Simulation summary

Within r2SCAN+D3(BJ), C40 TiSi2 (space group P6222) (-1% biaxial strain in the (10-10) plane) is found to have a cell volume per atom of 13 Å³ per atom. When unstrained TiSi2 (Fddd) is measured, the volume is 14.14 Å³/atom (diffraction).

Within GGA-PBEsol, Ba2PtNiSe6 (space group #225) is found to have a cell volume per atom of 24 Å³ per atom.

Within DFT-LDA, MgZnSe2 (space group #187) (under uniaxial strain of +2% in the [0001] direction) is found to have a cell volume per atom of 23 Å³ per atom.

Within CHGNet 0.3.0 (machine-learned potential), Ag6AsPO8 (space group R3) (-1.5% biaxial strain in the (10-10) plane) is found to have a cell volume per atom of 15 Å³ per atom.

Within rev-vdW-DF2, Zr2TiS6 (space group #162) (ordered P-31m structure with 33% unlike-atom pairs) is found to have a cell volume per atom of 21 Å³ per atom.

Within r²SCAN, GaAlN2 (space group #8) ((100)-plane biaxial strain: +1.5%) is found to have a cell volume per atom of 11 Å³ per atom.

Within GGA-PBEsol, CdHg3MgSe5 (space group #44) (pressurized to 1.5 GPa) is found to have a cell volume per atom of 27 Å³ per atom.

Ti3SbO2 (space group P-3m1) (at 6 GPa) was studied in PET-OMat-S (machine-learned potential), where its cell volume per atom equals 13 Å³ per atom.

AuSn (space group #123) was studied in GGA-PBEsol, where its cell volume per atom equals 21 Å³ per atom. As measured, AuSn (P63/mmc) has a volume of 22.35 Å³/atom (diffraction).

Within EAM (force field), CoAgAl2 (space group Fm-3m) (at 10 GPa) is found to have a cell volume per atom of 14 Å³ per atom.

Nb2PtNi3 (space group #25) was studied in PET-OMat-S (machine-learned potential), where its cell volume per atom equals 14 Å³ per atom.

Within HISS, ScMnBr5 (space group #15) is found to have a cell volume per atom of 34 Å³ per atom.

Pt2ZnIn2 (space group P-3m1) (at 8 GPa) was studied in r2SCAN+SOC, where its cell volume per atom equals 18 Å³ per atom.

Within PET-OMat-S (machine-learned potential), CsSbTe2 (space group #160) is found to have a cell volume per atom of 41 Å³ per atom.

Within SOGGA, ZrAu2Al (space group #194) is found to have a cell volume per atom of 18 Å³ per atom.

Ir4AgCu (space group #38) (under uniaxial strain of +2.4% in the [010] direction) was studied in GGA-PBEsol, where its cell volume per atom equals 14 Å³ per atom.

Within rev-vdW-DF2, GeH4 (space group #19) is found to have a cell volume per atom of 13 Å³ per atom.

Within GGA-PBEsol, LaSn2BiO6 (space group #148) is found to have a cell volume per atom of 16 Å³ per atom.

Within MACE-MPA-0 (machine-learned potential), MnCu3Zn4 (space group #123) is found to have a cell volume per atom of 13 Å³ per atom.

Zr2Ti3Ge4 (space group #14) ((001)-plane biaxial strain: +1.6%) was studied in PET-OMat-S (machine-learned potential), where its cell volume per atom equals 18 Å³ per atom.

Within PET-MAD-S 1.6+D3(BJ) (machine-learned potential), CBr3F (space group #62) (pressurized to 6 GPa) is found to have a cell volume per atom of 20 Å³ per atom.

Within GGA-PBEsol, Ti5MoFe6 (space group Immm) (+2.4% uniaxial strain along [100]) is found to have a cell volume per atom of 13 Å³ per atom.

Within vdW-DF-cx, BaIr2Ga5 (space group #71) is found to have a cell volume per atom of 20 Å³ per atom.

Within r²SCAN, TaWNiAl (space group #216) is found to have a cell volume per atom of 15 Å³ per atom.